{"compound": "MoPI", "space_group": "P-6m2", "system": "at 2 GPa", "method": "rev-vdW-DF2", "relative change in volume ΔV/V_0 [%]": -3.293}
{"compound": "rhombohedral AlB₃N₄", "space_group": "R3m, No. 160", "method": "PBE+D3", "hole effective mass (harmonic mean over directions) [mₑ]": 0.916}
{"compound": "monoclinic TiHf", "space_group": "C2, No. 5", "method": "TPSS", "remark": "doubtful: it includes the strain energy of another functional's geometry", "formation energy from the elements [eV/atom]": 0.0}
{"compound": "Ga2S2Se", "space_group": "Imm2", "method": "HSE06@PBE", "theoretical E_g^dir [eV]": 1.516}
{"compound": "PtSe₂", "system": "2D sheet", "method": "DFT-PBE", "remark": "without LO-TO splitting", "ω_max(Γ) [cm^-1]": 223}
{"compound": "NaCl-type HfC", "method": "MACE-MPA-0 (machine-learned potential)", "remark": "without LO-TO splitting", "ω_max(Γ) [cm^-1]": 387}
{"compound": "orthorhombic ZrP₂S₆", "space_group": "Fdd2, No. 43", "method": "HSE06@PBE", "theoretical E_g^dir [eV]": 3.260}
{"compound": "orthorhombic TaLaPb₂O₆", "space_group": "Pmm2, No. 25", "method": "DFT-PBE", "remark": "doubtful: it includes the strain energy of another functional's geometry", "formation energy from the elements [eV/atom]": -2.3}
{"compound": "ilmenite NaBiO3", "space_group": "R-3", "system": "at 1.5 GPa", "method": "SCAN", "theoretical E_g^dir [eV]": 1.535}
{"compound": "orthorhombic GaInPSb", "space_group": "Pmm2, No. 25", "system": "+2% (001) biaxial strain", "method": "DFT-PBEsol", "energy difference ΔE with respect to the unstrained lattice [meV per atom]": 5.360, "mean in-plane stress σ_∥ (positive = tensile) [GPa]": 1.597}
{"compound": "orthorhombic SnZnCu₂Se₄", "space_group": "Ama2, No. 40", "method": "PET-OMat-S (machine-learned potential)", "atomic volume [Å³/atom]": 24, "observed": "SnZnCu2Se4 (I-42m): volume 22.93 Å³/atom (diffraction)"}
{"compound": "rhombohedral AlInPAs", "space_group": "R3m, No. 160", "system": "+1% (10-10) biaxial strain", "method": "PET-MAD-S 1.6 (machine-learned potential)", "atomic volume [Å³/atom]": 25}
{"compound": "tetragonal Fe₂Li₂PAs", "space_group": "P4mm, No. 99", "system": "uniaxial strain ∥ [001]: -1.5%", "method": "DFT-PBEsol", "atomic volume [Å³/atom]": 14}
{"compound": "TbAs", "space_group": "Fm-3m", "method": "PW91", "density of states at the Fermi level [states/eV per atom]": 0.963, "average v_F [10⁵ m/s]": 4.124, "spin polarisation of the electronic states near the Fermi level [%]": -47.39, "largest local magnetic moment (spin contribution) [μ_B]": 6.814, "observed": "ordered moment 7.7 μB (for Tb, at a low temperature, by neutron diffraction)"}
{"compound": "LiCuAg6O4", "space_group": "C2", "method": "MACE-MPA-0+D3(BJ) (machine-learned potential)", "softest optical mode frequency at q = 0 (negative if unstable) [cm^-1]": 46.86}
{"compound": "cubic ZnSO₄", "space_group": "F-43m, No. 216", "method": "vdW-DF-cx", "theoretical E_g^dir [eV]": 4.284}